First-principles data

Task: estimate the r²SCAN result for NiPdGeSi (Pm) (2 + 2 superlattice) (remark: doubtful: it includes the strain energy of another functional's geometry).
Answer: E_form -0.38 eV per atom

Q: What does GGA-PBEsol give for Pb₄MnFeSe₄Te₂ (P3m1, #156) (1:1 superlattice)?
A: The net magnetic moment μ is 0.73 μB per atom.

Task: estimate the PET-OMAD-S (machine-learned potential) result for CaZrIr₄ (Pmma, #51) (2:2 superlattice).
Answer: V/N 17.0 Å3/atom

Task: estimate the GGA-PBEsol result for PdCuInBi (P3m1, #156).
Answer: V/N 20.1 Å3/atom

Q: What does GGA-PBE give for In₂GaAlAs₂P₂ (Pmm2, #25) (1:1 superlattice)?
A: The V/N is 24.9 Å3/atom.

Q: What does PBE+D3(BJ) give for InBSb2 (P-4m2)?
A: The calculated E_gap is 0.00 eV.

Q: What does GGA-PBE give for Cd₂MgZnTe₄ (I4̄, #82) (1:1 superlattice) (remark: doubtful: it includes the strain energy of another functional's geometry)?
A: The E_form is -0.54 eV per atom.

Task: estimate the r2SCAN+rVV10 result for LiAuB2C2 (P-3m1).
Answer: V/N 10.4 Å3/atom

Q: What does PBE+D3(BJ) give for a sheet of WSSe (parallel-stacked bilayer, S on top of Se) (remark: doubtful)?
A: The CBM depth below vacuum is 3.26 eV.

Q: What does r²SCAN give for LaZn₂ (P6/mmm, #191)?
A: The E_form is -0.37 eV per atom.
As measured, LaZn2 (Imma) has a formation enthalpy of -101 kJ/mol (give or take 0.061, at 298 K, by solution calorimetry in tin).

Q: What does GGA-PBE give for Al₂Ga₂P₃As (Amm2, #38) (1:1 superlattice)?
A: The E_form is -0.49 eV per atom.

Q: What does GGA-PBEsol give for trigonal Mg₃As₂ (remark: doubtful)?
A: The electron effective mass is 0.32 m₀.

Task: estimate the r²SCAN result for HfZrGeSiO₈ (I4̄, #82) (1:1 superlattice).
Answer: calculated E_gap 4.87 eV

Q: What does GGA-PBEsol give for ordered Na₀.₅Li₀.₅Se (P6₃/mmc, #194)?
A: The electron effective mass is 0.28 m₀.

Task: estimate the PET-OMAD-S+D3(BJ) (machine-learned potential) result for a sheet of WS₂ (2L, θ = 180°, S atop W).
Answer: interlayer binding energy Eb of the two sheets 0.873 J m⁻²

Task: estimate the r²SCAN result for ordered Sn₀.₅Ge₀.₅Te (R3m, #160) (1:1 superlattice).
Answer: V/N 30.1 Å3/atom

Q: What does optB88-vdW give for TiTaWVC₂ (Pm, #6) (2:2 superlattice)?
A: The calculated E_gap is 0.00 eV.

Q: What does DFT-LDA give for CdHgSSe (R3m, #160)?
A: The calculated E_gap is 0.00 eV.

Task: estimate the GGA-PBE result for Ta2NbCrP4 (Pmm2) (1 + 1 superlattice).
Answer: E_form -0.79 eV per atom

Task: estimate the GGA-PBEsol result for Fe₂Co₂NiPd (P3m1, #156) (1:1 superlattice).
Answer: V/N 11.5 Å3/atom

Task: estimate the HSE06+D3(BJ) result for a sheet of InGaSSe (2L, θ = 180°, Se atop In).
Answer: calculated E_gap 2.15 eV

Q: What does r²SCAN give for HfZrCN (P-6m2) (2 + 2 superlattice) (remark: doubtful: it includes the strain energy of another functional's geometry)?
A: The E_form is -1.42 eV per atom.

Q: What does HSEsol give for La₂ScAlO₆ (P4/mmm, #123) (1:1 superlattice)?
A: The calculated E_gap is 4.25 eV.

Q: What does MACE-MPA-0 (machine-learned potential) give for MnFeS₂O₈ (Amm2, #38) (2:2 superlattice)?
A: The bulk elastic modulus is 61 GPa.

Q: What does revPBE give for zincblende GaP (F4̄3m, #216)?
A: The electron effective mass is 0.32 m₀.
In experiments on it, the electron mass is 0.25 m_e (n-type, cyclotron mass, B along [100], pulsed-field cyclotron resonance).

Task: estimate the PBE+D3 result for a sheet of SbGaSe₂S (2L, parallel orientation, Se eclipsing Se) (remark: doubtful).
Answer: ionization potential 5.33 eV

Q: What does GGA-PBE give for a sheet of SrPbPI (parallel-stacked bilayer, Pb on top of I) (remark: doubtful)?
A: The electron work function is 6.09 eV.

Task: estimate the DFT-LDA result for Ba₂TaSnO₆ (P4/mmm, #123).
Answer: N(E) within ~0.4 eV of EF 0.152 states/eV per atom

Task: estimate the r²SCAN result for a sheet of WTe₂ (remark: doubtful: it includes the strain energy of another functional's geometry).
Answer: E_form -0.05 eV per atom

Task: estimate the LDA (VWN) result for a sheet of ScSbSe₂Te.
Answer: calculated E_gap 0.54 eV

Q: What does DFT-LDA give for Sn2CSi (P-4m2)?
A: The N(E) within ~0.4 eV of EF is 0.141 states/eV per atom.

Q: What does GGA-PBE give for TaWSe2S2 (P3m1) (4 + 4 superlattice)?
A: The N(E) within ~0.4 eV of EF is 0.361 states/eV per atom.